When monoclinic Cd$_{2}$Zn$_{4}$S$_{3}$Te$_{3}$ (Cm) (biaxially strained by +3% in the (001) plane) is calculated with r²SCAN, the electron effective mass is 0.13 m_0.
When PtPdGeSi (Pm) is calculated with r²SCAN, the volume per atom is 16 Å^3/atom.
When Ti3Ta5C4 (P3m1) (-0.5% uniaxial strain along [0001]) is calculated with PBEsol, the energy relative to the unstrained structure is 0.452 meV/atom and the applied uniaxial stress (σ > 0 for tension) is -1.818 GPa.
When monoclinic ordered Hg$_{0.25}$Zn$_{0.75}$S$_{0.5}$Se$_{0.5}$ (Cm) (uniaxial [100] strain of -1.5%) is calculated with Stillinger-Weber (force field), the volume per atom is 22 Å^3/atom.
When Fe2Co2N (P4/mmm) is calculated with LAK, the N(E) within ~0.2 eV of E$_{F}$ is 0.485 states/eV per atom, the spin polarization near E$_{F}$ is -79.55 % and the largest local magnetic moment (spin contribution) is 2.905 μ_B.
We ran PBEsol on trigonal TiMoN$_{2}$ (P-3m1) (biaxially strained by +1.5% in the (0001) plane) and found that its volume per atom is 10 Å^3/atom.
We ran PBEsol on orthorhombic HfPdSi (Pnma) and found that its volume per atom is 16 Å^3/atom. In experiments on it, the volume is 16.05 Å³/atom (diffraction).
When Nb4AlTe8 (F-43m) (-1.5% biaxial strain in the (111) plane) is calculated with PBEsol, the N(E) within ~0.4 eV of E$_{F}$ is 0.494 states/eV per atom, the energy relative to the unstrained structure is 1.300 meV/atom and the average in-plane normal stress (+ tensile, − compressive) is -1.237 GPa.
When rhombohedral ordered CoSi$_{0.25}$Ge$_{0.75}$ (R3) (biaxially strained by +1% in the (0001) plane) is calculated with PBE, the energy relative to the unstrained structure is 2.443 meV/atom and the average in-plane normal stress (+ tensile, − compressive) is 3.195 GPa.
We ran PBE on B1 lanthanum monosulfide (biaxially strained by +1% in the (001) plane) and found that its minimum optical phonon frequency ω$_{min}$ at the Γ point (imaginary modes negative) is 239.0 1/cm.
When trigonal Ga$_{3}$Al$_{2}$InN$_{3}$P$_{3}$ (P31m) (biaxially strained by -1.5% in the (11-20) plane) is calculated with PBEsol, the energy relative to the unstrained structure is 5.246 meV/atom and the average in-plane normal stress (+ tensile, − compressive) is -3.602 GPa.
When orthorhombic ordered PdGe$_{0.5}$Si$_{0.5}$ (Pmm2) is calculated with PET-OMat-S (machine-learned potential), the volume per atom is 17 Å^3/atom.